Computed values

potassium nickel lead oxide K$_2$NiPbO$_4$ in P2/m, antiferromagnetic order between adjacent (100) planes / GAM / calculated band gap E$_g$ 0.8 eV
ZnCu$_2$Ba$_2$O$_2$S$_2$ in I4/mmm, lattice parameters set to Sr$_2$Cu$_2$ZnO$_2$S$_2$ values / r2SCAN0 / calculated band gap E$_g$ 3.7 eV
anticotunnite dilithium oxide, (100) biaxial strain, ε$_∥$ = +3%, ε$_⊥$ = 0 / AM05 / calculated band gap E$_g$ 5.1 eV [expt.: unstrained Li2O (Fm-3m): band gap = 8.0 eV]
barium calcium titanium oxide BaCaTi$_2$O$_6$ in Pmm2, biaxially strained by -2.4% in the (100) plane / GW (G0W0@r2SCAN) / calculated band gap E$_g$ 3.6 eV
ScSb$_5$Te$_9$ in P3m1 / HSE06+D3(BJ) / calculated band gap E$_g$ 0.6 eV
FeSr$_2$AsO$_6$ in I4/m, antiferromagnetic order between adjacent (001) planes / HSE06 hybrid DFT / calculated band gap E$_g$ 3.3 eV
silver zirconium fluoride Ag$_7$Zr$_6$F$_{31}$ in R$\bar{3}$ / evGW0@r2SCAN / calculated band gap E$_g$ 6.3 eV
Zn3CdHgSeTe4 in Pm, -1.5% uniaxial strain along [010] / HSE06 hybrid DFT / calculated band gap E$_g$ 0.8 eV
potassium silver platinum fluoride KAgPtF$_6$ in P312, biaxially strained by +2% in the (0001) plane / vdW-DF / calculated band gap E$_g$ 2.1 eV
URh2Ge2 in I4/mmm, +1.6% [100] uniaxial strain / HSE12s / calculated band gap E$_g$ 0.0 eV [expt.: unstrained URh2Ge2 (phase not stated): band gap = 0 eV (a metal, no gap)]
ZnAg$_2$SiS$_4$ in I$\bar{4}$ / r2SCANh / calculated band gap E$_g$ 2.8 eV [expt.: ZnAg2SiS4 (monoclinic, Pc): band gap = 3.28 eV (direct)]
calcium zinc arsenide CaZn$_2$As$_2$ in P4/nmm, lattice parameters set to CaCu$_2$As$_2$ values / HSE06 hybrid DFT / calculated band gap E$_g$ 0.0 eV
CuLi$_2$SbS$_4$ in Pc, biaxially strained by -1% in the (001) plane / HSE06 hybrid DFT / calculated band gap E$_g$ 2.2 eV
B$_5$N$_3$As$_2$ in Cm / r2SCAN meta-GGA / calculated band gap E$_g$ 0.2 eV
baria (BaO) in P6$_3$mc / HSE06 hybrid DFT / calculated band gap E$_g$ 3.6 eV [expt.: BaO (phase not stated): band gap = 3.98 eV (2 K, direct, at X)]
Al$_4$Mg$_4$CaSrN$_8$ in P1 / HSE06 hybrid DFT / calculated band gap E$_g$ 3.5 eV
sodium silver manganese telluride NaAgMnTe$_2$ in Cm, at 1.5 GPa / HSE06 hybrid DFT / calculated band gap E$_g$ 1.9 eV
barium metaphosphate (BaP$_2$O$_6$) in C2/c / DFT (PBEsol) / calculated band gap E$_g$ 5.3 eV
AlPdNiSrSi in Pma2 / HSE06 hybrid DFT / calculated band gap E$_g$ 0.0 eV
Ga$_2$TeS in R3m, under uniaxial strain of -2% in the [1$\bar{1}$00] direction / r2SCAN+D3(BJ) / calculated band gap E$_g$ 0.9 eV
Se in Cmme, at 3 GPa / HSE06+D3(BJ) / calculated band gap E$_g$ 0.5 eV [expt.: Se (hexagonal, P3121) at ambient pressure: band gap = 1.77 eV]
GaInRb$_2$As$_2$O in Cm, at 2 GPa / DD-RSH-CAM / calculated band gap E$_g$ 2.1 eV
dimolybdenum trioxide (Mo$_2$O$_3$) in R$\bar{3}$c, under uniaxial strain of -2% in the [11$\bar{2}$0] direction / DFT (PBEsol) / calculated band gap E$_g$ 0.0 eV
C$_4$Si in R3m, under uniaxial strain of -2.4% in the [0001] direction / r2SCAN meta-GGA / calculated band gap E$_g$ 2.0 eV
CdAgNaSeS in P3m1 / M06 / calculated band gap E$_g$ 1.5 eV
V$_2$HfSiC$_4$ in P3m1 / MN12-SX / calculated band gap E$_g$ 0.0 eV
sodium tantalum oxide NaTaO$_2$ in P6$_3$/mmc / AM05 / calculated band gap E$_g$ 1.4 eV
silver rhodium selenide AgRhSe$_2$ in R$\bar{3}$m / DFT (PBEsol) / calculated band gap E$_g$ 0.0 eV
silver copper aluminum selenide Ag$_2$CuAlSe$_4$ in I$\bar{4}$, under uniaxial strain of +3.6% in the [001] direction / HSE06 hybrid DFT / calculated band gap E$_g$ 0.0 eV
Ta$_{15}$Co intermetallic in Cmmm / HSEsol / calculated band gap E$_g$ 0.0 eV
BeO in P42/mnm / mBEEF / calculated band gap E$_g$ 8.4 eV [expt.: BeO (P63mc): band gap = 10.6 eV]
C$_5$FeSe$_5$ in C2/c / evGW0@r2SCAN / calculated band gap E$_g$ 2.9 eV